Calculated properties

## Ba2GdInTe5 (Cmc21)
HSE06+D3 results
mean atomic volume: 34.3 Å3/atom
expt.: volume = 35.32 Å³/atom (153 K, diffraction)

## AlScO3 perovskite (Pnma)
HSE06+D3 results
mean atomic volume: 9.0 Å3/atom
expt.: volume = 9.30 Å³/atom (293 K, diffraction)

## dhcp La
BEEF-vdW results
mean atomic volume: 37.5 Å3/atom
expt.: volume = 37.42 Å³/atom (diffraction)

## c-ZrO2
vdW-DF3-opt2 results
mean atomic volume: 11.0 Å3/atom
expt.: volume = 11.34 Å³/atom (diffraction)

## monoclinic SnCs2P2Se6 (P2_1/c)
rev-vdW-DF2 results
mean atomic volume: 32.8 Å3/atom
expt.: volume = 32.97 Å³/atom (293 K, diffraction)

## L12 Rh3Hf
vdW-DF2 results
mean atomic volume: 16.6 Å3/atom
expt.: volume = 14.96 Å³/atom (diffraction)

## monoclinic Zn2P2S6 (C2/m)
DFT-LDA results
mean atomic volume: 18.7 Å3/atom

## tetragonal Ag2Gd (I4/mmm)
revPBE+D3 results
mean atomic volume: 20.8 Å3/atom
expt.: volume = 21.84 Å³/atom (diffraction)

## La2S3 (Pnma)
r2SCAN+rVV10 results
mean atomic volume: 24.9 Å3/atom
expt.: volume = 25.78 Å³/atom (diffraction)

## CsSbSe2 (P21/c)
vdW-DF-cx results
mean atomic volume: 34.6 Å3/atom
expt.: volume = 35.65 Å³/atom (diffraction)

## B1 KH
LAK results
mean atomic volume: 22.0 Å3/atom
expt.: volume = 23.15 Å³/atom (diffraction)

## Heusler Mn2VGa (Fm-3m)
SCAN results
mean atomic volume: 13.6 Å3/atom
expt.: volume = 14.15 Å³/atom (diffraction)

## scheelite-type KIO4
BLYP results
mean atomic volume: 19.5 Å3/atom
expt.: volume = 17.49 Å³/atom (diffraction)

## stage-1 RbC8
optB88-vdW results
mean atomic volume: 13.4 Å3/atom

## matlockite-type BaClF (P4/nmm)
vdW-DF-cx results
mean atomic volume: 22.7 Å3/atom
expt.: volume = 23.25 Å³/atom (diffraction)

## rock-salt EuO
r2SCANh results
mean atomic volume: 16.4 Å3/atom
expt.: volume = 17.01 Å³/atom (diffraction)

## tetragonal ZrSiS (P4/nmm)
revTPSS results
mean atomic volume: 16.9 Å3/atom
expt.: volume = 16.86 Å³/atom (diffraction)

## CsCl-type PdLu
GGA-PBEsol results
mean atomic volume: 19.6 Å3/atom
expt.: volume = 19.91 Å³/atom (diffraction)

## FeB-type LaSi
LAK results
mean atomic volume: 26.6 Å3/atom
expt.: volume = 25.16 Å³/atom (diffraction)

## Heusler AlNbNi2
PET-OMat (a learned potential that was trained on PBE), at its own relaxed structure and not DFT's results
mean atomic volume: 13.4 Å3/atom

## monoclinic Mg7Si4O16H2 (C2)
HSE results
mean atomic volume: 9.3 Å3/atom
expt.: Mg7Si4O16H2 (Pmma): volume = 9.28 Å³/atom (diffraction)

## tetragonal Ti2Na2As2O (I4/mmm)
BEEF-vdW results
mean atomic volume: 18.4 Å3/atom

## Ruddlesden-Popper Zr2Ba3S7 (P4_2/mnm)
optB86b-vdW results
mean atomic volume: 26.4 Å3/atom
expt.: volume = 26.32 Å³/atom (153 K, diffraction)

## tetragonal WCaO4
RPBE results
mean atomic volume: 14.2 Å3/atom
expt.: volume = 13.02 Å³/atom (298 K, diffraction)

## tetragonal LaB4 (P4/mbm)
HSE results
mean atomic volume: 11.1 Å3/atom
expt.: volume = 11.21 Å³/atom (diffraction)

## CsCl-type CdTm (Pm-3m)
RPBE results
mean atomic volume: 26.2 Å3/atom
expt.: volume = 24.21 Å³/atom (diffraction)

## Rb2Zn3(SeO3)4 (P21/c)
GGA-PBEsol results
mean atomic volume: 17.5 Å3/atom
expt.: volume = 17.32 Å³/atom (293 K, diffraction)

## orthorhombic NiLaC2 (Amm2)
r²SCAN results
mean atomic volume: 13.9 Å3/atom

## monoclinic KSi2P3 (C2/c)
r²SCAN results
mean atomic volume: 22.6 Å3/atom
expt.: volume = 22.44 Å³/atom (296 K, diffraction)

## PdIn (Pm-3m)
r2SCANh results
mean atomic volume: 17.3 Å3/atom

## Aurivillius-phase Nb2Bi2SrO9 (Cmc2_1)
PBE+D3 results
mean atomic volume: 13.8 Å3/atom
expt.: volume = 13.53 Å³/atom (diffraction)

## cotunnite-type SnCl2 (Pnma)
GGA-PBE results
mean atomic volume: 30.9 Å3/atom
expt.: volume = 26.49 Å³/atom (diffraction)